Computed values

plumboselite (Pb3O5Se) (space group No. 36) was studied in evGW0 from PBE, where its smallest direct gap from eigenvalue self-consistent GW0 equals 3.95 eV.

LaCsF4 (space group No. 123) was studied in evGW0 from PBE, where its smallest direct gap from eigenvalue self-consistent GW0 equals 10.28 eV.

Within evGW0 from PBE, HgPbCs2F6 (space group No. 225) is found to have a smallest direct gap from eigenvalue self-consistent GW0 of 5.38 eV.

Zn2CdSe3 (space group No. 36) was studied in evGW0 from r2SCAN, where its smallest direct gap from eigenvalue self-consistent GW0 equals 2.53 eV.

AlSiCN (space group P3m1) was studied in evGW0 from PBE, where its smallest direct gap from eigenvalue self-consistent GW0 equals 5.29 eV.

Sr2PtH4 (space group I4/mmm) was studied in evGW0 from PBE, where its smallest direct gap from eigenvalue self-consistent GW0 equals 2.17 eV.

Measurements on Zn3MgTe4 (alloy, F-43m) find a band gap of 2.4 eV (UV-vis-NIR transmittance). Zn3MgTe4 (space group No. 121) was studied in evGW0 from PBE, where its smallest direct gap from eigenvalue self-consistent GW0 equals 2.72 eV.

Sr2PCl (space group No. 141) was studied in evGW0 from PBE, where its smallest direct gap from eigenvalue self-consistent GW0 equals 2.63 eV.

Within evGW0 from r2SCAN, Li4GeO5 (space group No. 31) is found to have a smallest direct gap from eigenvalue self-consistent GW0 of 4.90 eV.

Within evGW0 from r2SCAN, monazite-type anhydrous calcium sulfate is found to have a smallest direct gap from eigenvalue self-consistent GW0 of 10.17 eV.

SnNa2GeF6 (space group No. 6) was studied in evGW0 from PBE, where its smallest direct gap from eigenvalue self-consistent GW0 equals 6.67 eV.

In the lab, CdSe (P63mc) shows a band gap of 1.75 eV (n-type). Within evGW0 from r2SCAN, wurtzite cadmium(II) selenide is found to have a smallest direct gap from eigenvalue self-consistent GW0 of 1.93 eV.

Within evGW0 from PBE, double perovskite ReBa2NaO6 is found to have a smallest direct gap from eigenvalue self-consistent GW0 of 3.97 eV.

Within evGW0 from PBE, Cd5Na3K2O5F5 (space group No. 99) is found to have a smallest direct gap from eigenvalue self-consistent GW0 of 2.43 eV.

Ca3AsCl3 (space group No. 221) was studied in evGW0 from PBE, where its smallest direct gap from eigenvalue self-consistent GW0 equals 4.05 eV.

Within evGW0 from PBE, dilithium tetrafluoroberyllate (Li2BeF4) (space group No. 227) is found to have a smallest direct gap from eigenvalue self-consistent GW0 of 14.83 eV.

Be2B2O5 (space group No. 33) was studied in evGW0 from r2SCAN, where its smallest direct gap from eigenvalue self-consistent GW0 equals 12.23 eV.

Within evGW0 from r2SCAN, K2P3 (space group No. 69) is found to have a smallest direct gap from eigenvalue self-consistent GW0 of 2.12 eV.

Within evGW0 from r2SCAN, HgNa4As2 (space group No. 166) is found to have a smallest direct gap from eigenvalue self-consistent GW0 of 2.05 eV.

Pd3S4Br2 (space group No. 12) was studied in evGW0 from PBE, where its smallest direct gap from eigenvalue self-consistent GW0 equals 1.30 eV.

When ZnSnP2 (I-42d) is measured, the band gap is 1.68 eV. ordered chalcopyrite zinc tin diphosphide was studied in evGW0 from r2SCAN, where its smallest direct gap from eigenvalue self-consistent GW0 equals 1.80 eV.

Measurements on ZrIrSb (F-43m) find a smallest direct gap of 1.9 eV (powder, diffuse reflectance). Within evGW0 from PBE, ZrIrSb (space group F-43m) is found to have a smallest direct gap from eigenvalue self-consistent GW0 of 2.07 eV.

Within evGW0 from r2SCAN, Ba2AsO (space group I4/m) is found to have a smallest direct gap from eigenvalue self-consistent GW0 of 2.27 eV.

Within evGW0 from PBE, Al3Ga2Li5O10 (space group No. 12) is found to have a smallest direct gap from eigenvalue self-consistent GW0 of 8.38 eV.

When CaSiN2 (Pbca) is measured, the optical gap is 4.5 eV (at an unstated temperature, by diffuse reflectance). calcium silicon nitride (CaSiN2) (space group No. 33) was studied in evGW0 from r2SCAN, where its smallest direct gap from eigenvalue self-consistent GW0 equals 5.72 eV.

SiO2N (space group No. 146) was studied in evGW0 from r2SCAN, where its smallest direct gap from eigenvalue self-consistent GW0 equals 10.94 eV.

Within evGW0 from r2SCAN, scheelite zirconium orthogermanate is found to have a smallest direct gap from eigenvalue self-consistent GW0 of 6.77 eV.

Within evGW0 from PBE, TiRb2Sb2S6 (space group No. 147) is found to have a smallest direct gap from eigenvalue self-consistent GW0 of 2.38 eV.

Within evGW0 from r2SCAN, Sr2RbCl5 (space group No. 140) is found to have a smallest direct gap from eigenvalue self-consistent GW0 of 8.81 eV.

Within evGW0 from r2SCAN, ScTi3N5 (space group Cm) is found to have a smallest direct gap from eigenvalue self-consistent GW0 of 2.73 eV.

Within evGW0 from r2SCAN, Sc2S3O11 (space group No. 2) is found to have a smallest direct gap from eigenvalue self-consistent GW0 of 8.05 eV.

Within evGW0 from r2SCAN, RbReO4 (space group I41/a) is found to have a smallest direct gap from eigenvalue self-consistent GW0 of 7.82 eV.